First-principles data

omeiite (OsAs₂) / DFT (PBEsol) / atomic volume: 16.8 Å³/atom [observed: volume 16.66 Å³/atom (298 K, diffraction)]
Ni₃S₄ (space group #227) / DFT (r2SCAN) / atomic volume: 14.9 Å³/atom [observed: volume 16.05 Å³/atom (diffraction)]
cubic RbCaF₃ / vdW-DF-cx / atomic volume: 17.7 Å³/atom [observed: volume 17.56 Å³/atom (diffraction)]
Bi₆Cu₃S₁₀I (space group #62) / vdW-DF3-opt2 / atomic volume: 23.8 Å³/atom [observed: volume 23.98 Å³/atom (296 K, diffraction)]
NdN (space group Fm-3m) / DFT (PBE) / atomic volume: 17.2 Å³/atom [observed: volume 16.90 Å³/atom (diffraction)]
Mg4Nb2O9 (space group P-3c1) / revPBE+D3 / atomic volume: 10.8 Å³/atom [observed: volume 10.79 Å³/atom (diffraction)]
L21 Pd₂ZrSn / revPBE / atomic volume: 18.6 Å³/atom
alpha-V₂C / OFR2 / atomic volume: 10.7 Å³/atom [observed: volume 10.99 Å³/atom (diffraction)]